crystal  space group  system  method  result  observed
AlB2-type HfB2  P6/mmm  V substituting for Hf, 1 in 8  DFT (r2SCAN)  lattice parameter along the a axis 3.115 Å; c-axis length 3.439 Å; mean dopant–neighbour distance over the 12 closest atoms 2.459 Å; relative change in volume per atom -2.281 %  -
Zn3SeTe2  #119  -  DFT-PBEsol  lattice parameter along the a axis 4.199 Å; c-axis length 17.69 Å  -
MgSn4GeO6  #25  F-on-O substitution (next to 2 Mg), 1 out of 12  r2SCAN+rVV10  lattice parameter along the a axis 3.685 Å; b lattice parameter 11.16 Å; c-axis length 4.992 Å; mean dopant–neighbour distance over the 2 closest atoms 1.889 Å; relative change in volume per atom 3.332 %  -
rhombohedral antimony(III) selenide  -  -  PBE+D3(BJ)  lattice parameter along the a axis 4.024 Å; c-axis length 28.05 Å  Sb2Se3 (R-3m): a = 4.02 Å (film, 15 nm, RHEED)
Ga2AlP3  #44  S-on-P substitution (next to 1 Al and 3 Ga), doped with 16.7% sulfur  DFT (r2SCAN)  lattice parameter along the a axis 3.888 Å; b lattice parameter 11.49 Å; c-axis length 5.479 Å; mean dopant–neighbour distance over the 4 closest atoms 2.438 Å; relative change in volume per atom 0.340 %  -
GaF3  R-3c  S substituting for F, 4.17% S  DFT-PBEsol  lattice parameter along the a axis 5.053 Å; c-axis length 13.38 Å; mean dopant–neighbour distance over the 2 closest atoms 2.273 Å; relative change in volume per atom 4.650 %  -
HgBa2CuO4  #123  -  DFT (r2SCAN)  lattice parameter along the a axis 3.881 Å; c-axis length 9.661 Å  a = 3.885, c = 9.521 Å (Hg-1201)
W2SSe3  P3m1  -  PBE+D3(BJ)  lattice parameter along the a axis 3.247 Å; c-axis length 12.62 Å  -
MoIr3  #221  -  DFT-PBEsol  lattice parameter along the a axis 3.850 Å  -
In3TeSeS  P3m1  -  DFT-PBEsol  lattice parameter along the a axis 4.149 Å; c-axis length 10.15 Å; mass density 6.400 g cm⁻³; average nearest-neighbour interatomic distance 2.867 Å; shortest interatomic distance d_min 2.788 Å  -
TaWC2  #25  -  DFT (r2SCAN)  lattice parameter along the a axis 2.857 Å; b lattice parameter 2.979 Å; c-axis length 5.160 Å  -
TiPdGe  #157  -  DFT-PBE  lattice parameter along the a axis 6.654 Å; c-axis length 3.726 Å  -
NbWMo  P3m1  Ag substituting for Mo, 11.1% Ag  DFT (r2SCAN)  lattice parameter along the a axis 4.526 Å; c-axis length 2.788 Å; mean dopant–neighbour distance over the 8 closest atoms 2.811 Å; relative change in volume per atom 0.426 %  -
Ga2PAs  #8  Sn-on-Ga substitution (site 5 of 6), doped with 16.7% tin  DFT (r2SCAN)  lattice parameter along the a axis 13.62 Å; b lattice parameter 3.945 Å; c-axis length 11.00 Å; mean dopant–neighbour distance over the 4 closest atoms 2.617 Å; relative change in volume per atom 5.229 %  -
Ti3S5Se  -  free-standing 2D crystal  DFT-PBEsol  lattice parameter along the a axis 3.366 Å; b lattice parameter 17.54 Å; geometric thickness (center to center of the outermost atoms) 3.029 Å  -
TaNb2N3  #38  W-on-Ta substitution, 1 out of 5  DFT (r2SCAN)  lattice parameter along the a axis 2.876 Å; b lattice parameter 2.944 Å; c-axis length 15.30 Å; mean dopant–neighbour distance over the 6 closest atoms 2.202 Å; relative change in volume per atom -0.475 %  -